{"formula": "molybdenum (Mo)", "sg": "No. 229", "xc": "LAK", "volume per atom [Å3/atom]": 16.3, "expt.": "volume = 15.58 Å³/atom (diffraction)"}
{"formula": "ordered Sc0.5Al0.5N", "sg": "No. 10", "xc": "PET-OMAD-S (machine-learned potential)", "volume per atom [Å3/atom]": 9.8}
{"formula": "LaYO3", "sg": "P-3m1", "case": "+1% biaxial strain in the (10-10) plane", "xc": "DFT (r2SCAN)", "volume per atom [Å3/atom]": 15.1}
{"formula": "bct carbon", "sg": "No. 139", "xc": "PET-OMAD-S (machine-learned potential)", "volume per atom [Å3/atom]": 5.9, "expt.": "C (Fd-3m): volume = 5.67 Å³/atom (303 K, diffraction)"}
{"formula": "ordered In0.75Ga0.25Se", "sg": "No. 121", "case": "+0.75% uniaxial deformation along [001]", "xc": "DFT (PBEsol)", "volume per atom [Å3/atom]": 25.6}
{"formula": "SnNi4Lu", "sg": "No. 216", "xc": "DFT (PBE)", "volume per atom [Å3/atom]": 14.3, "expt.": "volume = 14.18 Å³/atom (diffraction)"}
{"formula": "ordered Sr0.5Ca0.5ZrO3", "sg": "No. 25", "xc": "SevenNet-l3i5 (machine-learned potential)", "volume per atom [Å3/atom]": 14.9}
{"formula": "ZnSnO2", "sg": "No. 115", "xc": "PET-OMat-S (machine-learned potential)", "volume per atom [Å3/atom]": 15.9}
{"formula": "V3Ti4N7", "sg": "No. 12", "case": "+1% uniaxial deformation along [100]", "xc": "DFT (LDA)", "volume per atom [Å3/atom]": 8.8}
{"formula": "In4PdGd", "sg": "No. 11", "xc": "PBE+U", "volume per atom [Å3/atom]": 23.8}
{"formula": "Ga3PAsSb", "sg": "No. 156", "xc": "SevenNet-l3i5 (machine-learned potential)", "volume per atom [Å3/atom]": 24.5}
{"formula": "ScGeSbTe4", "sg": "F222", "case": "F222 order", "xc": "DFT (PBEsol)", "volume per atom [Å3/atom]": 29.3}
{"formula": "W7Nb", "sg": "No. 229", "xc": "DFT (PBE)", "volume per atom [Å3/atom]": 16.3}
{"formula": "HfAl2PbO6", "sg": "No. 123", "case": "under 6 GPa pressure", "xc": "DFT (PBE)", "volume per atom [Å3/atom]": 10.1}
{"formula": "CrNi6Al", "sg": "P4/mmm", "xc": "DFT (PBE)", "volume per atom [Å3/atom]": 11.2}
{"formula": "AlTlZrAs2", "sg": "No. 115", "xc": "DFT (PBE)", "volume per atom [Å3/atom]": 28.0}